Calculated properties

H6O13N4 (P-1, no. 2) by r²SCAN+rVV10 → bulk elastic modulus 11 GPa
Ga12La5 (R-3m, no. 166), face: (0 0 1) by r²SCAN+rVV10, with faces that a learned potential relaxed and DFT didn't → nanoparticle formation energy ΔEf at a size of 5 nm, using slab models relaxed only with a machine-learned interatomic potential -0.489 eV/atom
Ni2Mg5O8 (Immm, no. 71) by r²SCAN+U → enthalpy of formation -2.39 eV/atom
Rb6SbTe5O11F7 (P-1) by derived from HSE06, and from the study of self-trapping (r²SCAN+rVV10, with the carrier's self-interaction removed), with any spin-orbit correction → calculated band gap (including any spin-orbit correction) minus the self-trapped hole level depth 1.90 eV
europium(II) metaborate (EuB2O4) (Pbcn, no. 60) by HSE06 → calculated electronic band gap 2.47 eV
Rh2O3(II)-type diindium trioxide by r²SCAN+rVV10, with faces that a learned potential relaxed and DFT didn't → nanoparticle formation energy ΔEf at a size of 5 nm, using slab models relaxed only with a machine-learned interatomic potential -1.728 eV/atom
La2RbPS2 (P-3m1, no. 164) by r²SCAN+rVV10 → bulk elastic modulus 50 GPa
Ga17La6Ca6TlO6S36 (P1, no. 1) by HSE06 → bandgap calculated with spin–orbit coupling (SOC) 3.45 eV, theoretical density 3.85 g/cm3, energy relative to the most stable decomposition products 13 meV per atom
CaB2C2 (I4/mcm, no. 140) by HSEsol → calculated electronic band gap 0.93 eV
Pd4YBa3 (P21/m, no. 11) by r2SCAN → enthalpy of formation -0.62 eV/atom
ReTa (211) (Pm-3m, no. 221) by r2SCAN → E_surf 3.69 J/m^2
MgCaLiSiN3 (C2/m, no. 12) by HSEsol → calculated electronic band gap 4.33 eV [expt.: MgCaLiSiN3 (C2/m): band gap 4.6 eV (powder, doped, UV/vis reflectance edge)]
KBa2Ta2VO9 (P-3m1) by r2SCAN → shear modulus 90 GPa, Young's modulus of elasticity 230 GPa
Ga5Li3N6 (R3m, no. 160) by derived from HSE06, and from the study of doping limits (r²SCAN, against HSE06's band edges) → energy difference between the n-type and p-type doping limits 0.49 eV
SnTi3O8 (10-1) (P2, no. 3) by r²SCAN+rVV10 (remark: a learned potential puts a cut that couldn't be used 0.43 J/m² lower) → semi-local DFT electron affinity (EA) 5.77 eV, semi-local DFT ionization potential (IP) 8.64 eV
HfBeN2 (Cm, no. 8) by r2SCAN → theoretical density 8.36 g/cm3, cohesive energy 6.40 eV/atom
PdRb2GeO4 (P21, no. 4) by r2SCAN → theoretical density 4.83 g/cm3, energy relative to the most stable decomposition products 41 meV per atom, cohesive energy 4.11 eV/atom
Au2Ta6C3 (P-3m1, no. 164) by r2SCAN → total magnetic moment per atom 0.00 μ_B/atom
V12Li5O30 (P2/m, no. 10) by r2SCAN → bulk elastic modulus 99 GPa
Ta2CrO8 (Pnma, no. 62) by r2SCAN → theoretical density 5.17 g/cm3, energy relative to the most stable decomposition products -5 meV per atom, cohesive energy 6.43 eV/atom
Sn3O2I2 (Pnma), interstitial H by r²SCAN+rVV10, against HSE06's band edges → depth of the donor charge transition level from the CBM 0.77 eV, acceptor charge transition level referenced to the VBM 1.25 eV, min(ET − EV, EC − ET) for the deepest defect level 0.77 eV, H⁺ interstitial formation energy at the valence band edge 0.27 eV
MgIrO4 (P21/c) by r2SCAN → enthalpy of formation -1.46 eV/atom
Hf4In2N3 (R-3m, no. 166) by r2SCAN → bulk elastic modulus 160 GPa
Al7Ga8FeMg8O32 (C2, no. 5) by r2SCAN (remark: the magnetic order is undecided) → maximum atomic magnetic moment μ_max 3.90 μB, net magnetization 0.11 T, E(lowest non-FM order) − E(FM) 0.0 meV per magnetic atom
Zn2N4 (Pna21, no. 33) by r2SCAN → mean atomic volume 12.6 Å³ per atom
NbBiLi2O6 (R3, no. 146) by r2SCAN → bulk elastic modulus 121 GPa
Pa7Ca8TeF48 (100) (Fm-3m, no. 225) by PBEsol (remark: may be polar) → E_surf 0.25 J/m^2
cubic titanium trialuminide (111) by PBEsol → work function Φ 4.44 eV
Th2S3F2 (Ia-3d, no. 230) by HSE06 → calculated direct gap Eg^dir 2.80 eV
Sr5In4 (C2/m) by r2SCAN → enthalpy of formation -0.48 eV/atom
AlSc12Se16 (P2/m, no. 10) by r2SCAN → shear modulus 43 GPa, Young's modulus of elasticity 104 GPa
AlLa2O3N (110) (I4mm, no. 107) by r2SCAN → semi-local DFT ionization potential (IP) 4.77 eV, semi-local DFT electron affinity (EA) 3.16 eV